{"formula": "LiSn₂Se₃", "sg": "Cmcm", "xc": "r2SCAN meta-GGA", "Allen-Dynes logarithmic average frequency ωln calculated with the r2SCAN functional [meV]": 9.4, "λL (clean limit, r2SCAN) [nm]": 73, "clean-limit coherence length (r2SCAN) [nm]": 48, "relative spread of the superconducting gap Δk across the Fermi surface in r2SCAN [%]": 36, "λ⟨ω²⟩ (r2SCAN) [meV²]": 138}
{"formula": "Ca2AlSi3", "sg": "Fmmm", "xc": "r2SCAN meta-GGA", "ρ [g/cm^3]": 2.49, "decomposition energy (negative if stable) [meV/atom]": 68, "cohesive energy of the solid [eV per atom]": 4.02, "density of states at the Fermi energy [per eV per atom]": 0.41}
{"formula": "Li₂BeCl₄", "sg": "Pmn2₁", "xc": "r2SCAN meta-GGA", "clamped-ion dielectric permittivity ε(∞)": 2.45, "lowest optical phonon frequency at Γ [1/cm]": 56, "highest optical phonon frequency for q → 0 including the nonanalytic term [1/cm]": 597}
{"formula": "Mn₂O₃", "sg": "C2/c", "xc": "r2SCAN+U", "ρ [g/cm^3]": 5.05, "decomposition energy (negative if stable) [meV/atom]": 35, "experimental value": "Mn2O3 (α, Ia-3): density = 4.89 g/cm³ (298 K)"}
{"formula": "La₂SnS₅", "sg": "Pbam", "xc": "HSE06 hybrid DFT", "theoretical E_gap [eV]": 0.59}
{"formula": "zircon-type YAsO₄", "xc": "r2SCAN meta-GGA", "remark": "without LO-TO splitting", "highest Γ-point phonon frequency [1/cm]": 887, "experimental value": "highest zone-centre phonon = 896 cm⁻¹ (Raman)"}
{"formula": "Sr₂Pb₂Ti₃O₁₀", "sg": "Imm2", "xc": "rev-vdW-DF2", "total magnetic moment per atom [μB per atom]": 0.00}
{"formula": "BaCdAsI", "sg": "P3̄m1", "case": "carriers: electrons", "xc": "PBEsol, with HSE06's band energies", "n-type density-of-states effective mass from HSE06 bands [m₀]": 0.43}